Calculated properties

According to MACE-MPA-0 (machine-learned potential), TiVCN [P3m1] (remark: without LO-TO splitting) has an ω_max(Γ) of 658 cm⁻¹.

At the DFT (PBEsol) level, β1-Ni₃Si (remark: without LO-TO splitting) shows an ω_max(Γ) of 337 cm⁻¹.

According to PET-MAD-S 1.6 (machine-learned potential), RuAl [P-6m2, hexagonal] (remark: without LO-TO splitting) has an ω_max(Γ) of 359 cm⁻¹.

At the SevenNet-l3i5 (machine-learned potential) level, Hf2MoNbN4 [I-4m2] (remark: without LO-TO splitting) shows an ω_max(Γ) of 563 cm⁻¹.

At the DFT (PBEsol) level, TaSiC2 [P-4m2] (remark: without LO-TO splitting) shows an ω_max(Γ) of 804 cm⁻¹.

At the vdW-DF-cx level, CuIr [P-6m2, hexagonal] (remark: without LO-TO splitting) shows an ω_max(Γ) of 246 cm⁻¹.

At the EAM (force field) level, NiMo [Pm-3m] (remark: without LO-TO splitting) shows an ω_max(Γ) of 232 cm⁻¹.

At the r2SCAN meta-GGA level, AlB2-type NbB2 [P6/mmm] (remark: without LO-TO splitting) shows an ω_max(Γ) of 797 cm⁻¹.

According to DFT (PBEsol), LiZnPS4 [I-4] (at 4.5 GPa) (remark: without LO-TO splitting) has an ω_max(Γ) of 567 cm⁻¹.

According to PET-OMAD-S (machine-learned potential), LuRu₂Sn [Fm-3m, cubic] (remark: without LO-TO splitting) has an ω_max(Γ) of 172 cm⁻¹.

According to DFT (PBEsol), SrHgO₂ [R-3m, rhombohedral] (remark: without LO-TO splitting) has an ω_max(Γ) of 650 cm⁻¹.

At the DFT (PBEsol) level, OsSe2 [Pa-3] (remark: without LO-TO splitting) shows an ω_max(Γ) of 276 cm⁻¹.

At the DFT (PBEsol) level, antifluorite Li2Se [Fm-3m] (at 8 GPa) (remark: without LO-TO splitting) shows an ω_max(Γ) of 433 cm⁻¹.

At the DFT (PBEsol) level, WMoGeSi [P3m1, trigonal] (remark: without LO-TO splitting) shows an ω_max(Γ) of 432 cm⁻¹.

According to DFT (PBEsol), AuAg₂Sn [P3m1, trigonal] (remark: without LO-TO splitting) has an ω_max(Γ) of 163 cm⁻¹.

At the EAM (force field) level, MoCoNiCu [I-4m2, tetragonal] (remark: without LO-TO splitting) shows an ω_max(Γ) of 278 cm⁻¹.

At the DFT (PBEsol) level, TaNbN2 [P4/mmm] (remark: without LO-TO splitting) shows an ω_max(Γ) of 493 cm⁻¹.

At the PET-OMAD-S (machine-learned potential) level, hexagonal HfB₂ (pressure: 10 GPa) (remark: without LO-TO splitting) shows an ω_max(Γ) of 810 cm⁻¹.

According to PET-OMAD-S (machine-learned potential), Ca₂PI [R-3m, rhombohedral] (remark: without LO-TO splitting) has an ω_max(Γ) of 252 cm⁻¹.

At the DFT (PBEsol) level, rhombohedral BaTiO3 [R3m] (+1% biaxial strain in the (0001) plane) (remark: without LO-TO splitting) shows an ω_max(Γ) of 515 cm⁻¹. Experiment gives unstrained BaTiO3 (R3m) a highest zone-centre phonon of 522 cm⁻¹ (single crystal, Raman scattering).

According to DFT (PBEsol), Cs₂AgInCl₆ double perovskite (same cell size and shape as Cs₂AgBiCl₆) (remark: without LO-TO splitting) has an ω_max(Γ) of 242 cm⁻¹. As measured, unstrained Cs2AgInCl6 (Fm-3m) has a highest zone-centre phonon of 298 cm⁻¹ (powder, Raman spectroscopy).

At the r2SCAN meta-GGA level, ZrHfCN [P4/mmm, tetragonal] (remark: without LO-TO splitting) shows an ω_max(Γ) of 542 cm⁻¹.

At the r2SCAN meta-GGA level, WMoRhAl₅ [P4/mmm, tetragonal] (remark: without LO-TO splitting) shows an ω_max(Γ) of 376 cm⁻¹.

According to PET-OMAD-S (machine-learned potential), NaPb [P4/mmm, tetragonal] (remark: without LO-TO splitting) has an ω_max(Γ) of 155 cm⁻¹.

At the r2SCAN meta-GGA level, RuWMo₂ [Fm-3m, cubic] (remark: without LO-TO splitting) shows an ω_max(Γ) of 183 cm⁻¹.

According to r2SCAN meta-GGA, W₂IrAg [Pmm2, orthorhombic] (remark: without LO-TO splitting) has an ω_max(Γ) of 222 cm⁻¹.

According to DFT (PBEsol), PbCN₂ [R-3m, rhombohedral] (remark: without LO-TO splitting) has an ω_max(Γ) of 1927 cm⁻¹.

According to r2SCAN meta-GGA, AgSb [P-6m2] (remark: without LO-TO splitting) has an ω_max(Γ) of 117 cm⁻¹.

At the DFT (PBEsol) level, YPd2In [Fm-3m] (remark: without LO-TO splitting) shows an ω_max(Γ) of 175 cm⁻¹.

At the DFT (PBEsol) level, cuprite (Cu₂O) (pressure: 8 GPa) (remark: without LO-TO splitting) shows an ω_max(Γ) of 714 cm⁻¹. In experiments on Cu2O (cuprite, Pn-3m) at ambient pressure, the highest zone-centre phonon is 605 cm⁻¹ (single crystal, infrared reflectance with Kramers-Kronig transformation).

According to PET-OMAD-S (machine-learned potential), MgZnO₂ [R-3m, rhombohedral] (uniaxially strained by +0.8% along [1-100]) (remark: without LO-TO splitting) has an ω_max(Γ) of 532 cm⁻¹.

At the PET-OMAD-S (machine-learned potential) level, PbGeSeTe [R3m, rhombohedral] (remark: without LO-TO splitting) shows an ω_max(Γ) of 153 cm⁻¹.